Computed values

With r²SCAN, we obtain for trigonal As2BaMn2 [P-3m1] (remark: without scattering by spins) a lattice thermal conductivity along a at 300 K by the Boltzmann equation in r2SCAN of 7.10 W/(m K), a lattice thermal conductivity along b at 300 K by the Boltzmann equation in r2SCAN of 7.10 W/(m K), a lattice thermal conductivity along c at 300 K by the Boltzmann equation in r2SCAN of 6.50 W/(m K), a mean lattice thermal conductivity with one isotope of each element at 300 K by the Boltzmann equation in r2SCAN of 6.93 W/(m K) and a lattice thermal conductivity in its best direction at 300 K by the Boltzmann equation in r2SCAN of 7.10 W/(m K). With r²SCAN, we obtain for the (0001) surface of ScMn6Sn4Ge2 [P6/mmm] a surface energy of 0.81 J/m2. With Boltzmann equation in r2SCAN, we obtain for tetragonal GeO4Ti [I41md] (temperature: 300, grain: 20) a mean lattice thermal conductivity at 300 K by the Boltzmann equation in r2SCAN of 7.47 W/(m K), a lattice thermal conductivity in its worst direction at 300 K by the Boltzmann equation in r2SCAN of 6.86 W/(m K), a ratio of the best direction's lattice thermal conductivity to the worst's at 300 K by the Boltzmann equation in r2SCAN of 1.13, a mean width of the phonons, as a share of their frequency, at 300 K by the Boltzmann equation in r2SCAN of 3.98 %, a share of the lattice thermal conductivity that is tunnelling between modes at 300 K by the Boltzmann equation in r2SCAN of 13.38 % and a mean lattice thermal conductivity in r2SCAN at 300 K in grains of 20 nm of 4.55 W/(m K). Calculations on orthorhombic InNi2Tb2 [Cmmm] with r²SCAN yield a volume of 20.3 Å³/atom. Calculations on triclinic N4Sr4Zr [P-1] (temperature: 600, bands: hse06, doping: 19) with Boltzmann transport at a constant relaxation time (r2SCAN's bands fitted to HSE06's, with spin-orbit coupling) yield a Seebeck coefficient with 10¹⁹ electrons per cm³ at 600 K from the bands alone of -268 μV/K, a conductivity mass with 10¹⁹ electrons per cm³ at 600 K of 0.42 mₑ, a complexity factor with 10¹⁹ electrons per cm³ at 600 K of 0.9, a peak power factor with electrons at 600 K for 10 fs of 7.0 μW/(cm K²), a peak power factor with electrons at 600 K for 10 fs along the best axis of 8.7 μW/(cm K²) and a ratio of the best axis's peak power factor with electrons at 600 K to the worst axis's at that doping of 1.7. Calculations on antiperovskite InNSc3 [Pm-3m] with r²SCAN yield a formation energy of -1.26 eV/atom. Calculations on VTc2Si [Fm-3m] with r²SCAN yield a bulk modulus of 280 GPa. With r2SCAN+rVV10, we obtain for TiNiSi-type LaPdSn a volume of 24.3 Å³/atom. Calculations on tetragonal ordered CdSn0.5Ge0.5P2 [I-4] with r²SCAN yield a density of 4.68 g/cm³, an energy above competing phases of 3 meV/atom and a cohesive energy of 3.02 eV/atom. Calculations on the (10-14) surface plane of rhombohedral In2O6SnZn [R3] with r²SCAN yield a surface energy of 1.28 J/m2. With r2SCAN+rVV10, we obtain for monoclinic C3NbTi5 [C2/m] a shear modulus of 120 GPa and a Young's modulus of 302 GPa. Calculations on TaFeP [Pnma] with r2SCAN+rVV10 yield a density of 12.01 g/cm³, an energy above competing phases of -65 meV/atom, a cohesive energy of 6.34 eV/atom and a states at Fermi level of 0.23 per eV per atom. With r2SCAN, from the Fermi surface, we obtain for V2MoRe [Fm-3m] a mean plasma frequency of 7.04 eV. With r2SCAN+U, we obtain for Mg5VO6 [C2/m] a largest atomic moment of 2.24 μB, a magnetisation of 0.00 T and a lead of parallel spins over the best other order of -4 meV per magnetic atom. Calculations on the (001) surface plane of tetragonal Hf4N4Nb [I4/m] with r²SCAN yield a work function of 2.87 eV. Calculations on orthorhombic Ge4SbTe5 [Immm] with r2SCAN+rVV10 yield a density of 6.46 g/cm³, an energy above competing phases of 96 meV/atom, a cohesive energy of 3.14 eV/atom and a states at Fermi level of 0.41 per eV per atom. Calculations on trigonal B2CaK3O6 [P-3m1] with r²SCAN (remark: the magnetic order is undecided) yield a net magnetic moment of 0.08 μB/atom. Calculations on monoclinic Nb2PtTe6 [C2/m] with r2SCAN+rVV10 yield a formation energy of -0.47 eV/atom. Calculations on rhombohedral Cd2In2Pt3 [R-3m] with r²SCAN yield a density of 12.96 g/cm³, an energy above competing phases of 26 meV/atom, a cohesive energy of 3.92 eV/atom and a states at Fermi level of 0.22 per eV per atom. Calculations on monoclinic Ag2MgSe4Si [Pc] with r²SCAN yield a net magnetic moment of 0.00 μB/atom. With r2SCAN+rVV10, we obtain for tetragonal ordered Mg0.5Hg0.5Te [I-42d] (temperature: 300) a lattice thermal conductivity in its best direction at 300 K by the Boltzmann equation in r2SCAN of 0.73 W/(m K), a mean lattice thermal conductivity with one isotope of each element at 300 K by the Boltzmann equation in r2SCAN of 0.70 W/(m K), a share of the heat-carrying phonons' scattering that is by four-phonon collisions at 300 K by the Boltzmann equation in r2SCAN of 34.0 %, a free path beyond which half of the heat is carried at 300 K by the Boltzmann equation in r2SCAN of 29.0 nm, a lattice thermal conductivity along a at 300 K by the Boltzmann equation in r2SCAN of 0.68 W/(m K) and a lattice thermal conductivity along b at 300 K by the Boltzmann equation in r2SCAN of 0.68 W/(m K). Calculations on Y2W2O9 [P21/c] with HSE06 yield a net magnetic moment of 0.00 μB/atom. With r2SCANh, we obtain for zircon-type O4SiZr a volume of 10.9 Å³/atom. Experiment gives O4SiZr (I41/amd) a volume of 10.93 Å³/atom (diffraction). With r²SCAN, we obtain for monoclinic AgInMgTe3 [Cm] (temperature: 300) a lattice thermal conductivity along c at 300 K by the Boltzmann equation in r2SCAN of 1.93 W/(m K) and a rise in the lattice thermal conductivity in r2SCAN at 300 K with one isotope of each element of 0.82 %.